Experimentally, undoped K2ZnTe2 (Ibam) has a band gap of 3.0 eV (powder, optical). At the HSE level, a neutral Te-on-Zn antisite in K₂ZnTe₂ [C2/c, #15] (periodic cell with 30 atoms) shows a calculated maximum gap around the Fermi energy of 1.653 eV and a calculated gap between the highest occupied and lowest unoccupied levels of 1.653 eV. At the PBEsol+DMFT level, a S atom occupying a F lattice site (site 1 of 3) in NiBF₅ [C2/c, #15] (1 of 20 replaced) (remark: not the ground state) shows a long-time d-shell moment in the paramagnet (maximum over sites) of 1.938 μB and a largest equal-time local magnetic moment of any d shell of 1.954 μB. At the GGA-PBEsol level, a Be atom occupying a Bi lattice site in La₂BiO₂ [I4/mmm, #139] (1 of 5 replaced) shows an energy of substitution of 3.29 eV. According to GGA-PBEsol, Bi substituting for S (site 3 of 3) in CdS [R3m] (1 in 12) (remark: doubtful: the moment doesn't fit the electron count, so bands are partly filled on this k-mesh) has a net spin magnetisation per cell of 0.556 μB and a largest local spin magnetic moment μ_spin of 0.154 μB. According to HSE, a neutral Te-on-Mn antisite in a sheet of TaMnTe₂ (periodic cell with 32 atoms) (remark: doubtful: the k-mesh, or the interpolation on it, may be too coarse) has a net spin magnetisation per cell of 15.04 μB. According to r2SCAN+rVV10, a neutral O vacancy (site 1 of 4) in CaPbTi₂O₆ [Amm2, #38] (30-atom supercell, referenced to the pure elements) has a formation enthalpy of 6.11 eV. At the LDA level, a Rh atom occupying a Si lattice site (4-fold site) in gamma-Si₃N₄ [Fd3̄m, #227] (16.7% Rh doping) (remark: doubtful) shows a net spin magnetisation per cell of 0.059 μB and a largest local spin magnetic moment μ_spin of 0.045 μB. According to HSE, MgLa₃Al₂ [P3̄m1, #164] (remark: doubtful: it includes the strain energy of another functional's geometry) has a formation energy per atom of -0.37 eV/atom. At the DD-r2SCANH level, a F atom occupying a Cl lattice site (6-fold site) in RbCl₂ [I4/mmm, #139] (1 of 20 replaced) shows a calculated maximum gap around the Fermi energy of 5.029 eV and a calculated gap between the highest occupied and lowest unoccupied levels of 5.029 eV. At the r2SCAN-L level, a Cd atom occupying a Ga lattice site in ZrAuGa₂ [P4/mmm, #123] (1 of 16 replaced) shows a density of states within about 0.4 eV of the Fermi energy of 0.400 states/eV per atom. At the r2SCAN+rVV10 level, Ge3S2I2 [C2/m] shows a formation energy per atom of -0.37 eV/atom. According to HSE, a neutral Ru-on-As antisite in CsRu₂As₂ [I4/mmm, #139] (periodic cell with 25 atoms) has a density of states within about 0.4 eV of the Fermi energy of 0.366 states/eV per atom. At the N12 level, an Y₅Pd₄In(110) slab [P4/mmm, #123] (t_film = 9.9 Å) (remark: doubtful) shows a density of states within about 0.2 eV of the Fermi energy of 0.741 states/eV per atom. According to HSE12s, a TaNbNi(110) slab [Fmmm, #69] (t_film = 6.3 Å) has a density of states within about 0.2 eV of the Fermi energy of 0.875 states/eV per atom. At the HSE level, the (110) surface of Ca3Pd2Au [P4/mmm] (7.4 Å film) shows a calculated bandgap energy of 0.00 eV. At the HSE level, InAl₂NP₂ [Imm2, #44] shows a calculated min. direct gap of 1.732 eV.